Simulation summary

Q: What does evGW0@r2SCAN give for orthorhombic LaScO3 (Pnma) (+2.4% uniaxial strain along [010])?
A: The calculated smallest direct gap is 7.039 eV.
Experimentally, unstrained LaScO3 (Pnma) has a band gap of 6.0 eV (onset of optical conductivity).

Q: What does PBEsol give for rhombohedral MgCs₂C₂O₆ (R3̄m) (remark: doubtful: it relaxed to a cell whose proportions differ from the given one's by over 8%)?
A: The calculated smallest direct gap is 3.933 eV.

Q: What does r2SCAN50+SOC give for tetragonal HgCs₂GeSe₄ (I4̄2m) (-3.6% uniaxial strain along [110])?
A: The calculated smallest direct gap is 4.689 eV.

Task: estimate the GW (G0W0 from PBEsol) result for PbSbO2I (I4mm).
Answer: calculated smallest direct gap 2.603 eV
In the lab, PbSbO2I (alloy, I4/mmm) shows a band gap of 2.48 eV (UV/Vis diffuse reflectance).

Task: estimate the HISS result for chalcopyrite SnZnSb₂ (-3% uniaxial strain along [110]).
Answer: calculated smallest direct gap 0.753 eV
When unstrained SnZnSb2 (chalcopyrite, I-42d) is measured, the band gap is 0.4 eV.

Q: What does LDA give for cubic BaSiF₆ (Fm3̄m) (+4.5% biaxial strain in the (001) plane, other dimensions held)?
A: The calculated smallest direct gap is 6.314 eV.

Task: estimate the r2SCAN result for paratellurite (TeO₂) (-2% biaxial strain in the (110) plane).
Answer: calculated smallest direct gap 3.446 eV
Experiment gives unstrained TeO2 (alpha-TeO2 (paratellurite), P41212) a smallest direct gap of 3.79 eV (powder, diffuse reflectance spectroscopy).

Task: estimate the CAM-B3LYP result for α-PbO (P4/nmm).
Answer: calculated smallest direct gap 5.908 eV
Measurements on it find a smallest direct gap of 2.84 eV (300 K, optical absorption).

Q: What does PBE0 give for orthorhombic SiH₃Br (Cmc2₁) (at 4 GPa)?
A: The calculated smallest direct gap is 6.488 eV.

Task: estimate the DD-RSH-CAM result for tetragonal InLi₂BS₄ (I4̄).
Answer: calculated smallest direct gap 4.812 eV

Q: What does TASK give for BeZnTe2 (R3m) (+2.4% biaxial strain in the (0001) plane)?
A: The calculated smallest direct gap is 3.011 eV.

Q: What does r2SCAN give for triclinic NbTaGa₂Ba₂O₁₀ (P1̄)?
A: The calculated smallest direct gap is 3.738 eV.

Q: What does DD-r2SCANH give for tetragonal Zn₂CdS₂Se (I4̄m2)?
A: The calculated smallest direct gap is 2.734 eV.

Task: estimate the HSE12s result for h-BN.
Answer: calculated smallest direct gap 6.179 eV
As measured, BN (hexagonal (layered), P63/mmc) has a smallest direct gap of 6.42 eV (film, 300 K, photocurrent excitation spectroscopy).

Q: What does LMBJ give for Pb2SnS3 (Imm2)?
A: The calculated smallest direct gap is 0.447 eV.

Task: estimate the PBE0 result for Ga2AlSb3 (Pmm2).
Answer: calculated smallest direct gap 1.623 eV

Task: estimate the HSE06 result for hexagonal ZnTe (P6₃mc) (+2.4% biaxial strain in the (0001) plane).
Answer: calculated smallest direct gap 2.066 eV
As measured, ZnTe (P63mc) has a band gap of 2.3 eV (nanostructure, micro-photoluminescence of single nanowires at room temperature).

Q: What does PBEsol give for monoclinic Cu₂B₂S₃Se (C2) (-1% biaxial strain in the (001) plane)?
A: The calculated smallest direct gap is 1.423 eV.

Task: estimate the vdW-DF2 result for NaLuO2 (R3m) (on the lattice of NaScO2).
Answer: calculated smallest direct gap 4.137 eV

Task: estimate the PBEsol result for tetragonal Al₃In₂PAs₄ (I4̄m2) (+2.4% shear strain between [001] and [100]).
Answer: calculated smallest direct gap 0.906 eV

Task: estimate the PBEsol result for AlBN2 (R3m) (+1.6% uniaxial strain along [0001]).
Answer: calculated smallest direct gap 3.752 eV

Task: estimate the evGW@r2SCAN result for CsAu2Cl2I (P21/m).
Answer: calculated smallest direct gap 2.621 eV

Q: What does rev-vdW-DF2 give for rock-salt PbSe (Fm-3m) (+1% biaxial strain in the (110) plane)?
A: The calculated smallest direct gap is 0.372 eV.
Experiment gives unstrained PbSe (rocksalt, Fm-3m) a smallest direct gap of 0.29 eV (300 K, direct).

Q: What does DD-r2SCANH give for cubic Ca₂AlTaO₆ (calcium aluminum tantalum oxide) (Fm3̄m)?
A: The calculated smallest direct gap is 6.275 eV.